Formula  Symmetry  Case  Method  Remark  Volume [Å³/atom]  measured
ZrGeO4  I41/amd  -  SCAN+rVV10  -  11.7  ZrGeO4 (I41/a): volume = 10.41 Å³/atom (diffraction)
Sn6Ge5Si5  P3m1  -1% biaxial strain in the (0001) plane  SOGGA  -  25.3  -
ordered Si0.5Ge0.5C  P3m1  under 4 GPa pressure  PBEsol  -  10.9  -
SnSi8C  R3m  -  PET-OMat-S (machine-learned potential)  -  19.6  -
PuRuB4  Cmmm  +3% [010] uniaxial strain  r2SCAN  not the ground state  10.5  -
PtS2  R-3m  under 8 GPa pressure  LDA  -  18.6  PtS2 (P-3m1) at ambient pressure: volume = 18.26 Å³/atom (diffraction)
PdSn3P4  Fmm2  -  SevenNet-l3i5 (machine-learned potential)  -  24.9  -
HfTiNi2Cu2In2  I-4  -  r2SCAN  -  15.6  -
MgZn3S2Se2  R3m  -  r2SCAN  -  21.9  -
VCu3  P63/mmc  -  MACE-MPA-0 (machine-learned potential)  not the ground state  12.7  -
Sc6Zn6In2Sn  C2/m  -  PBEsol  -  18.7  -
Ce2Ir3PdSi4  P-4m2  under 5 GPa pressure  PBEsol  -  16.4  -
K2SnAs2  Ibam  -  r2SCAN  -  34.0  -
Ac2HfN2S2  I4/mmm  -1.5% [001] uniaxial strain  HSE06  -  19.7  -
Co2PtNi  Pmmm  -  PET-OMat-S (machine-learned potential)  -  12.2  -
Ca2GeS4  P21/m  -1.2% [001] uniaxial strain  r2SCAN  -  22.9  -
CrInTe4  P2/m  -3% [010] uniaxial strain  SevenNet-l3i5 (machine-learned potential)  -  29.3  -
Cu3AsS4  P-43m  -  r2SCAN  -  18.2  Cu3AsS4 (Pmn21): volume = 18.27 Å³/atom (diffraction)
ordered Zr0.75Ti0.25S2  Cmmm  -  r2SCAN  -  22.4  -
La2Zr2O7 pyrochlore  -  under 6 GPa pressure  r2SCAN  -  13.9  La2Zr2O7 (Fd-3m) at ambient pressure: volume = 14.26 Å³/atom (diffraction)
Ni2PtCu4Al3  P3m1  -  MACE-MPA-0 (machine-learned potential)  -  14.3  -
Mo3ReS6Te2  Cm  under 2 GPa pressure  rev-vdW-DF2  -  19.0  -
Cd2Zn5S7  R3m  -  PBEsol  -  20.7  -
Y6SiGe5  C2  -  GAM  -  22.4  -